DFT results

- Mn3AlB4 (Pmmm): MS1 net moment 0.27 μB per atom
- B2 RhAl (Pm-3m), -1.5% biaxial strain in the (001) plane: LAK volume 13.4 Å³ per atom
- Pb3Sn2Se5 (I4/mmm), (001) in-plane biaxial strain of +1%: MACE-MPA-0 (machine-learned potential) energy relative to the unstrained cell 1.965 meV/atom, mean in-plane stress, positive in tension 1.046 GPa
- C3H20N4O10 (Fmm2), at a pressure of 4 GPa: rVV10 (remark: without LO-TO splitting) top optical phonon 3373 cm⁻¹
- Sc6Sn2As (P-62m): hybrid DFT (HSE06) volume 22.2 Å³ per atom
- TiMo5Ge2 (P-4m2): hybrid DFT (HSE06) calculated band gap 0.00 eV
- Nb3CrAl2Si2 (P3m1): PET-OMat-S (machine-learned potential) (remark: without LO-TO splitting) top optical phonon 437 cm⁻¹
- Cd2Hg2STe3 (P3m1), +1% biaxial strain in the (0001) plane: DFT (r2SCAN) strain normal to the (0001) plane -0.771 %
- PbCd3S4 (Pm): WC calculated smallest direct gap 1.574 eV
- Ta7Ir (Pm-3): DFT (PBEsol) volume 17.3 Å³ per atom
- PoSe2 (R-3m), +2% uniaxial strain along [1-100]: r²SCAN+rVV10 energy relative to the unstrained cell 2.280 meV/atom, uniaxial stress, positive in tension 1.278 GPa
- BaF2 (P63/mmc): DFT (r2SCAN) mean electron mass 0.61 electron masses
- ordered Ga0.5Al0.5As0.5Sb0.5 (P3m1): DFT (PBEsol) volume 26.0 Å³ per atom
- GaCoF6 (R-3): DFT (PBEsol) transverse speed of sound in a polycrystal 3.049 km/s, elastic Debye temperature 434.3 K
- ordered YLiSe0.75S0.25Te (Pm): DFT (PBEsol) (remark: doubtful) mean electron mass 0.85 electron masses
- Ca2RuO4 (dicalcium ruthenate) (Cmce), at a pressure of 4 GPa: MACE-MPA-0 (machine-learned potential) volume 12.4 Å³ per atom [experimental value: Ca2RuO4 (Pbca) at ambient pressure: volume 12.69 Å³/atom (diffraction)]
- Al6TeO12 (R-3): MACE-MPA-0 (machine-learned potential) shear modulus (Hill average) 108.3 GPa, Young's modulus (Hill average) 279.4 GPa, elastic constant C11 369.4 GPa, elastic constant C12 137.4 GPa, elastic constant C13 163.9 GPa, elastic constant C33 320.9 GPa
- ScAg2GaS4 (C2), C2 order: DFT (PBEsol) volume 22.1 Å³ per atom
- CoAuSn2 (P-3m1): DFT (PBEsol) (remark: without LO-TO splitting) top optical phonon 230 cm⁻¹
- K3MoSe4 (I-43m), keeping the K3MoS4 lattice: DFT (r2SCAN) density of states within about 0.2 eV of the Fermi level 0.421 states/eV per atom, spin polarisation near the Fermi level 99.94 %, largest spin moment on one atom 0.851 μB
- rutile NbO2 (P42/mnm): DFT (r2SCAN) energy of formation -2.80 eV per atom [experimental value: formation enthalpy -797 kJ/mol (rutile type)]
- Hf2MnCo3 (P63/mmc): DFT-LDA (remark: not the ground state; doubtful) energy of formation -0.43 eV per atom
- WTi2SiC4 (P3m1): MS1 (remark: doubtful: it includes the strain energy of another functional's geometry) energy of formation 0.11 eV per atom
- V12PbAs3 (Fm-3): DFT (r2SCAN) density 7.909 g/cm³, mean distance to the nearest neighbour 2.415 Å, lattice constant a 9.569 Å, mean distance from the Pb site to its 12 nearest neighbours 2.757 Å